Calculated properties

Within evGW0 from r²SCAN, tetragonal BaCa(O2)2 (P4/mmm) is found to have an evGW0 direct band gap of 5.90 eV.

Experimentally, GaAl3N4 (alloy, P63mc) has a band gap of 5.2 eV (film, doped, 295 K, photoluminescence). Within evGW0 from r²SCAN, monoclinic gallium aluminum nitride (GaAl3N4) (Pm) is found to have an evGW0 direct band gap of 5.72 eV.

Experiment gives Ru2Ge3 (P-4c2) a band gap of 0.34 eV (tetragonal (high-temperature), high-temperature phase, from resistivity, resistivity vs temperature). Within evGW0 from r²SCAN, tetragonal ruthenium germanide (Ru2Ge3) (P-4c2) is found to have an evGW0 direct band gap of 0.90 eV.

Within evGW0 from r²SCAN, trigonal magnesium beryllium phosphide (MgBe2P2) (P-3m1) is found to have an evGW0 direct band gap of 3.83 eV.

Within evGW0 from r²SCAN, cubic PtIn6Ge2O9 (Fm-3m) is found to have an evGW0 direct band gap of 3.03 eV.

Measurements on ZnSnO3 (R3c) find a band gap of 3.4 eV. Within evGW0 from r²SCAN, LiNbO3-type ZnSnO3 (R3c) is found to have an evGW0 direct band gap of 3.84 eV.

Within evGW0 from r²SCAN, trigonal InSiTe3 (P-31m) is found to have an evGW0 direct band gap of 1.39 eV.

In the lab, CoSi3P3 (P21) shows a smallest direct gap of 1.63 eV (powder, diffuse reflectance). Within evGW0 from r²SCAN, monoclinic CoSi3P3 (P21) is found to have an evGW0 direct band gap of 1.75 eV.

rhombohedral strontium gallium oxide (Sr3Ga2O6) (R-3) was studied in evGW0 from r²SCAN, where its evGW0 direct band gap equals 5.60 eV.

Within evGW0 from r²SCAN, rhombohedral Bi6O8Se (R-3) is found to have an evGW0 direct band gap of 3.47 eV.

Na4Hf2Si3O12 (R-3c) was studied in evGW0 from r²SCAN, where its evGW0 direct band gap equals 7.71 eV.

Within evGW0 from r²SCAN, monoclinic BeSiAsP (Cc) is found to have an evGW0 direct band gap of 2.03 eV.

Within evGW0 from r²SCAN, Sc2(CN2)3 (R-3c) is found to have an evGW0 direct band gap of 6.09 eV.

As measured, In4Se3 (Pnnm) has a band gap of 0.62 eV (optical measurement). In4Se3 (Pnnm) was studied in evGW0 from r²SCAN, where its evGW0 direct band gap equals 0.82 eV.

tetragonal cadmium gallium tin arsenide (CdGa2SnAs4) (I-42m) was studied in evGW0 from r²SCAN, where its evGW0 direct band gap equals 0.63 eV.

Measurements on GaSe (R3m) find a band gap of 2.0 eV. 3R-GaSe was studied in evGW0 from r²SCAN, where its evGW0 direct band gap equals 2.33 eV.

orthorhombic barium scandium sulfide (BaSc2S4) (Pnma) was studied in evGW0 from r²SCAN, where its evGW0 direct band gap equals 3.04 eV.

As measured, LiInS2 (Pna21) has a band gap of 3.6 eV. chalcopyrite LiInS2 (I-42d) was studied in evGW0 from r²SCAN, where its evGW0 direct band gap equals 4.05 eV.